Calculated properties

Within GFN1-xTB (tight binding), graphite (C) in P63/mmc (-1.5% uniaxial strain along [11-20]) is found to have a computed E_gap of 0.00 eV. Experiment gives unstrained C (graphite, P63/mmc) a band gap of 0.0 eV (0 K).

indium(III) nitride (InN) (uniaxial [0001] strain of -1%) was studied in DFT (PBEsol) (remark: doubtful: the gap is so narrow that the bands may be crossed or inverted), where its computed E_gap equals 0.02 eV. As measured, unstrained InN (P63mc) has a band gap of 0.7 eV (approximate).

Within DFT (PBEsol), rhombohedral CdCS₃ in R3̄c, No. 167 is found to have an E_form of 0.01 eV atom⁻¹.

Within PW91, cubic RuCu₂Al in Fm3̄m, No. 225 is found to have a density of states within about 0.2 eV of the Fermi energy of 0.625 states/eV per atom, a mean magnitude of the group velocity on the Fermi surface of 3.757 10⁵ m/s, a c11 of 158.7 GPa, a c12 of 174.0 GPa and a c44 of 95.83 GPa.

Within MEAM (force field), aluminum nitride (AlN) (uniaxial [112̄0] strain of +1.5%) is found to have a strain energy per atom of 1.082 meV atom⁻¹ and a uniaxial stress (tension positive) of 1.781 GPa.

Ni3O2 in R-3m was studied in DFT (PBE), where its density of states within about 0.2 eV of the Fermi energy equals 0.962 states/eV per atom.

Within DFT (PBEsol), rock-salt zirconium mononitride in Fm3̄m, No. 225 is found to have a density of 7.409 g/cc, a mean nearest-neighbor separation of 2.276 Å, a length of lattice vector a of 4.552 Å and an average distance from Zr to its 6 nearest neighbors of 2.276 Å. Measurements on it find a density of 7.3 g/cm³ (B1, X-ray) and a = 4.567 Å (NaCl type).

β-mercuric sulfide in F4̄3m, No. 216 was studied in DFT-LDA, where its bulk modulus B_0 equals 67 GPa. In the lab, HgS (α (cinnabar), P3121) shows a bulk modulus of 19.4 GPa (298 K).

Within PBEsol+D3(BJ), c-boron phosphide (ε_biax = +2.4% in the (001) plane) is found to have a direction-averaged hole mass m_h (harmonic mean) of 0.260 m₀, a strain energy per atom of 15.29 meV atom⁻¹ and an average in-plane stress (σ_xx + σ_yy)/2 (tensile > 0) of 8.819 GPa.

half-Heusler LiAlSi (P = 5 GPa) was studied in rSCAN, where its volume per atom equals 16.2 Å³ per atom. In experiments on LiAlSi (F-43m) at ambient pressure, the volume is 17.38 Å³/atom (diffraction).

Cs2NaYBr6 in Fm-3m (on the lattice of Cs2NaYCl6) was studied in r2SCAN meta-GGA, where its mean nearest-neighbor separation equals 2.897 Å and its mean bond length between the Br site and its 2 nearest neighbours equals 2.684 Å.

Within PET-OMAD-S (machine-learned potential), A15 V₃Au in Pm3̄n, No. 223 (remark: without LO-TO splitting) is found to have a highest-frequency Γ mode without LO–TO splitting of 253 cm-1.